{"compound": "Rh3InBi2", "space_group": "#193", "method": "phonons alone in PBEsol, at 300 K, with spin-orbit coupling", "phonon-limited resistivity at 300 K, with spin-orbit coupling [μΩ cm]": 30.25, "mean free path of electrons at 300 K, with spin-orbit coupling [nm]": 5.2}
{"compound": "BiGaGe2Te6", "space_group": "R3", "system": "temperature: 600, bands: hse06, carriers: holes, doping: 19", "method": "r2SCAN's bands fitted to HSE06's (with spin-orbit coupling)", "band gap of the bands used, in HSE06 with spin-orbit coupling [eV]": 0.74}
{"compound": "CaSe", "space_group": "#194", "experiment": "CaSe (Fm-3m): bulk modulus = 51 GPa (equation of state)", "method": "DFT (r2SCAN)", "bulk modulus [GPa]": 51}
{"compound": "SrWO4", "space_group": "Ia-3d", "method": "r2SCAN+U", "shear modulus [GPa]": 20, "Young's modulus [GPa]": 53}
{"compound": "Zn5BeSe4Br4", "space_group": "#111", "method": "G0W0 with spin-orbit coupling", "calculated band gap [eV]": 4.07}
{"compound": "CsKSn2O3", "space_group": "#166", "method": "r2SCAN+rVV10", "magnetic moment [μB per atom]": 0.00}
{"compound": "Sr4La5C18", "space_group": "#123", "method": "DFT (r2SCAN)", "lowest optical vibration at Γ [cm⁻¹]": 42, "highest vibration at Γ, without the longitudinal shift [cm⁻¹]": 1803}
{"compound": "KNbO2F2", "space_group": "#40", "method": "DFT (r2SCAN)", "volume [Å³ per atom]": 15.6}
{"compound": "LiAl3SiSb2", "space_group": "#156", "method": "DFT (r2SCAN)", "density [g/cm³]": 3.53, "energy above competing phases [meV/atom]": 34, "cohesive energy [eV/atom]": 3.40}
{"compound": "GaAl4N5", "space_group": "Imm2", "method": "DFT (r2SCAN)", "bulk modulus [GPa]": 208}
{"compound": "K3Zn7TlSn6Sb10", "space_group": "R3c", "method": "hybrid DFT (HSE06)", "calculated band gap [eV]": 0.47}
{"compound": "SrMgI4", "space_group": "#62", "method": "r2SCAN+rVV10", "density [g/cm³]": 3.91, "cohesive energy [eV/atom]": 3.08}
{"compound": "RbRu2O6", "space_group": "#227", "system": "double counting: following, bands: r2scan, kelvin: 600", "method": "r2SCAN+DMFT at 600 K", "resistivity's change with a tenth of the assumed scattering rate [%]": 44, "paramagnet's electronic thermal conductivity at 600 K by DMFT [W/(m K)]": 7.5}
{"compound": "Sc4RuGa3", "space_group": "#123", "method": "DFT (r2SCAN)", "volume [Å³ per atom]": 18.1}
{"compound": "Li4MgZr15N20", "space_group": "#87", "method": "DFT (r2SCAN)", "density [g/cm³]": 6.10, "energy above competing phases [meV/atom]": 8, "cohesive energy [eV/atom]": 6.50, "states at Fermi level [per eV per atom]": 0.17}
{"compound": "Sr3MoO6", "space_group": "#1", "method": "DFT (r2SCAN)", "density [g/cm³]": 5.31, "energy above competing phases [meV/atom]": -19, "cohesive energy [eV/atom]": 5.68}
{"compound": "ZnAlON", "space_group": "#29", "method": "r2SCANh", "formation energy [eV per atom]": -1.71}
{"compound": "MgTe9", "space_group": "#5", "system": "temperature: 600, bands: hse06, carriers: holes, doping: 19", "method": "strained cells' levels (r2SCAN, without spin-orbit coupling)", "holes' deformation potential [eV]": 1.9}
{"compound": "HgGa2SiAs4", "space_group": "I-4", "system": "(103) surface", "method": "DFT (r2SCAN)", "surface energy [J/m²]": 0.61}
{"compound": "DyMg2Rh3", "space_group": "P4/mmm", "method": "DFT (r2SCAN)", "phonon-limited resistivity at 300 K along the best direction in r2SCAN [μΩ cm]": 4.61, "ratio of the highest to the lowest resistivity by direction in r2SCAN": 1.25, "phonon-limited resistivity at 77 K by Ziman's formula [μΩ cm]": 0.95, "rise of the phonon-limited resistivity with temperature at 300 K in r2SCAN [% per K]": 0.355, "Drude lifetime of the electrons at 300 K in r2SCAN [fs]": 28.3, "plasma energy in r2SCAN [eV]": 5.70}
{"compound": "BaO", "space_group": "#194", "experiment": "BaO (Fm-3m): formation enthalpy = -553.5 kJ/mol, or -2.868 eV/atom", "method": "DFT (r2SCAN)", "formation energy [eV per atom]": -2.72}
{"compound": "La6Y5ScO18", "space_group": "#14", "method": "DFT (r2SCAN)", "electronic permittivity": 4.30, "lowest optical vibration at Γ [cm⁻¹]": 51, "highest vibration at Γ, with the longitudinal shift [cm⁻¹]": 620, "mean frequency of the polar vibrations [cm⁻¹]": 99}
{"compound": "BaLaScTiO6", "space_group": "#146", "method": "hybrid DFT (HSE06)", "calculated band gap [eV]": 4.58}
{"compound": "Ag2Te5", "space_group": "#166", "method": "r2SCAN, from the Fermi surface", "mean plasma frequency in r2SCAN [eV]": 6.09}
{"compound": "KNa2Pb3Mg3In3Se12", "space_group": "I222", "system": "(011) surface", "method": "DFT (r2SCAN)", "surface energy [J/m²]": 0.31}
{"compound": "LiTi2CO2", "space_group": "P-3m1", "system": "(01-12) surface", "method": "DFT (r2SCAN)", "surface energy [J/m²]": 1.23}
{"compound": "KTl6In7S14", "space_group": "#148", "system": "temperature: 600, bands: hse06, doping: 19", "method": "Boltzmann transport at a constant relaxation time (r2SCAN's bands fitted to HSE06's, with spin-orbit coupling)", "Seebeck coefficient with 10¹⁹ holes per cm³ at 600 K from the bands alone [μV/K]": 361, "conductivity mass with 10¹⁹ holes per cm³ at 600 K [mₑ]": 0.52, "complexity factor with 10¹⁹ holes per cm³ at 600 K": 2.0, "peak power factor with holes at 600 K for 10 fs [μW/(cm K²)]": 15.1, "peak power factor with holes at 600 K for 10 fs along the best axis [μW/(cm K²)]": 30.9, "ratio of the best axis's peak power factor with holes at 600 K to the worst axis's at that doping": 4.3}
{"compound": "Na3LiBe2F8", "space_group": "#15", "method": "DFT-PBEsol", "shear modulus [GPa]": 20, "Young's modulus [GPa]": 53}
{"compound": "Li2Be2S3", "space_group": "R-3m", "method": "HSE06+D3", "magnetic moment [μB per atom]": 0.00}
{"compound": "YBiZrO4Cl2", "space_group": "I4mm", "method": "hybrid DFT (HSE06)", "calculated band gap [eV]": 4.09}
{"compound": "Bi2FeCrO6", "space_group": "R3", "system": "wavelength: 193", "method": "hybrid DFT (HSE06)", "refractive index at 193 nm on HSE06's bands": 2.73, "birefringence at 193 nm on HSE06's bands": 0.021}
{"compound": "Pt2Ga3", "space_group": "P-3m1", "system": "(01-11) surface", "method": "DFT (r2SCAN)", "surface energy [J/m²]": 0.86}